Pt6FeCr (P4/mmm, no. 123) / GGA-PBEsol / density of states within about 0.4 eV of the Fermi energy 1.220 states/eV per atom / spin polarization ratio near the Fermi energy 11.45 % / largest on-site spin moment 3.242 Bohr magnetons
TiNi4Al5 (P4/mmm) / PBEsol+DMFT / largest long-lived d-shell local moment in the paramagnetic state 0.276 Bohr magnetons / largest instantaneous d-shell magnetic moment 1.662 Bohr magnetons / effective mass enhancement 1.220
Cd4Mg3S4Se3 (P1, no. 1), phosphorus on the sulfur site (next to 1 Cd and 3 Mg), substituted fraction x = 1/8 / r²SCAN / a-axis length 4.223 Å / length of lattice vector b 9.153 Å / c 10.25 Å / ⟨d⟩ from the doped site to its 4 NNs 2.543 Å / ΔV/V (per-atom volumes) 0.597 %
(111)-oriented L12 Rh3V surface, 6.5 Å thick film / r²SCAN / density of states within about 0.2 eV of the Fermi energy 1.038 states/eV per atom
(101)-oriented Ru2CsAs2 surface (I4/mmm, no. 139), 7.7 Å thick film / r²SCAN+D3(BJ)-ATM / E_surf 1.22 J/m^2
LuLiSTe (P3m1, no. 156) / DD-RSH-CAM / theoretical largest energy gap near the Fermi level 2.932 eV / theoretical electronic gap between occupied and empty levels 2.932 eV
(10-11)-oriented Y2N surface (R-3m, no. 166), 8.9 Å thick film / MS0 / WF 3.11 eV
(10-11)-oriented D019 SnTi3 surface (P63/mmc, no. 194), 6.9 Å thick film / HISS (remark: doubtful: it includes the strain energy of another functional's geometry) / E_surf 2.05 J/m^2
GeSi5C5Sn (Pm, no. 6), bismuth on the tin site, substituted fraction x = 1/4 / GGA-PBEsol / density of states within about 0.4 eV of the Fermi energy 0.127 states/eV per atom
ZnMgS2 (P3m1, no. 156), copper on the magnesium site, substituted fraction x = 1/9 / GGA-PBEsol / cell spin magnetic moment 0.999 Bohr magnetons / largest on-site spin moment 0.337 Bohr magnetons
Zn5Cu4 (I4/mmm, no. 139), cadmium on the zinc site (next to 6 Cu and 6 Zn), substituted fraction x = 1/15 / MACE-MPA-0 (machine-learned potential) / ΔE_sub 0.52 eV
ZnCdMg2Te4 (I-42m, no. 121), neutral zinc vacancy defect, 32 atoms/cell / HSE (remark: doubtful: the k-mesh, or the interpolation on it, may be too coarse) / theoretical largest energy gap near the Fermi level 1.818 eV / cell spin magnetic moment 2 Bohr magnetons / largest on-site spin moment 0.303 Bohr magnetons
Cu2MoTi5 (I4/mmm, no. 139) / HSE / density of states within about 0.4 eV of the Fermi energy 0.964 states/eV per atom
AlV2C (R3m, no. 160) / PET-MAD-S 1.6 (machine-learned potential) / formation energy per atom -0.59 eV atom⁻¹; vs expt.: AlV2C (P63/mmc): formation enthalpy -188.3 kJ/mol (298 K, from measured equilibrium temperature)
Al4Ag3Ni5Ti4 (P-43m, no. 215) / r²SCAN / density of states within about 0.4 eV of the Fermi energy 0.579 states/eV per atom
Ca3WN3 (P63/m) / r²SCAN / a-axis length 7.575 Å / c 5.001 Å
SnNbTi2 (P4/mmm, no. 123), neutral tin vacancy defect, 32 atoms/cell / r²SCAN+SOC / density of states within about 0.4 eV of the Fermi energy 0.951 states/eV per atom
PdRb2I6 (I4/m, no. 87), neutral antisite iodine on the palladium sublattice, 36 atoms/cell / optB86b-vdW (remark: doubtful) / cell spin magnetic moment 0.001 Bohr magnetons / largest on-site spin moment 0.000 Bohr magnetons
(110)-oriented RuBa2NaO6 surface (Fm-3m, no. 225), 5.8 Å thick film / SevenNet-l3i5 (machine-learned potential) / E_surf 0.56 J/m^2
W3NbS8 (Pm, no. 6) / r²SCAN+D3(BJ) / density of states within about 0.4 eV of the Fermi energy 0.252 states/eV per atom
(001)-oriented ZrZn2F8 surface (C2/m, no. 12), 8.5 Å thick film / r²SCAN / ionisation energy 8.53 eV
FeBaS2O8 (P-3, no. 147) / r²SCAN+rVV10 / largest on-site spin moment 3.592 Bohr magnetons
CuRb2Cs3Sb2 (R-3m, no. 166), neutral cesium vacancy defect (next to 2 Cs, 6 Rb and 6 Sb), 32-site supercell, all Δμ = 0 relative to the elemental phases / r²SCAN / E_form 0.89 eV
(100)-oriented MoCs2OCl5 surface (I4mm, no. 107), 7.2 Å thick film / r²SCAN+D3(BJ) / largest on-site spin moment 0.466 Bohr magnetons
BiGaZr6 (Pm-3, no. 200), mercury on the gallium site, substituted fraction x = 1/4 / r²SCAN / density of states within about 0.4 eV of the Fermi energy 1.106 states/eV per atom
Pb7S3Se3Te (P1) / GGA-PBEsol / theoretical largest energy gap near the Fermi level 0.255 eV / theoretical electronic gap between occupied and empty levels 0.255 eV
(010)-oriented Mn2CrSrF8 surface (Cmmm, no. 65), 11.1 Å thick film / HSE (remark: not the ground state) / magnetization M 1.17 μB/atom
Nb2Ti (I4/mmm, no. 139), neutral antisite niobium on the titanium sublattice, 27 atoms/cell / GGA-PBEsol / density of states within about 0.4 eV of the Fermi energy 1.535 states/eV per atom
In4S5Br, sheet, middle dopant–dopant configuration / HSE (remark: doubtful) / electron affinity χ 4.29 eV
γ-CuI (F-43m, no. 216) / GGA-PBEsol / theoretical direct band gap 1.173 eV; vs expt.: band gap 3.12 eV (γ, zincblende, 0 K, direct)
(001)-oriented Ir4LaB4 surface (P42/n, no. 86), 5.9 Å thick film / rev-vdW-DF2 / density of states within about 0.2 eV of the Fermi energy 0.457 states/eV per atom
SrH12O6Cl2 (P321, no. 150), bromine on the chlorine site, substituted fraction x = 1/4 / HSE / theoretical largest energy gap near the Fermi level 5.972 eV / theoretical electronic gap between occupied and empty levels 5.972 eV